Computed values

Compound; Symmetry; Case; Method; Remark; Result; measured
InSe; R3m; -; HSE06@PBE; -; computed Eg 0.89 eV; band gap = 1.26 eV (300 K, Photoluminescence)
YAgTe₂; P4̄2₁m; -; DFT-r2SCAN; doubtful: it includes the strain energy of another functional's geometry; E_form -1.09 eV per atom; -
Zn₂SSe(112̄0) surface; R3m; t_film = 7.8 Å; PBE+D3(BJ); -; ionization potential 5.84 eV; -
Pb2SSe; R-3m; neutral Se-on-S antisite, 28-atom cell, from the pure elements; PET-OMat-S (machine-learned potential); -; formation energy -0.01 eV; -
In2Ga3Sb5; Imm2; -; MACE-MPA-0 (machine-learned potential); -; "GH 22.16 GPa; Young's modulus (Voigt–Reuss–Hill average) 57.16 GPa; Poisson's ratio (Voigt–Reuss–Hill average) 0.290; theoretical Vickers hardness (Hv, empirical model) 3.346 GPa; polycrystalline longitudinal sound velocity 3.723 km s⁻¹; vt (polycrystal) 2.025 km s⁻¹"; -
TlInS₂-II(112̄0) surface; -; t_film = 5.8 Å; DFT-HSE06; -; computed Eg 1.66 eV; bulk TlInS2 (layered, C2/c): band gap = 2.28 eV (fundamental absorption edge)
B20 NiSi(001) surface; -; t_film = 6.7 Å; DFT-r2SCAN; -; "average nearest-neighbour interatomic distance 2.299 Å; slab thickness between the outermost nuclei 5.295 Å; shortest nearest-neighbor distance 2.268 Å"; -
TaNb3C4; Pmm2; -; DFT-PBEsol; -; DOS within ~0.4 eV of EF 0.233 states/eV per atom; -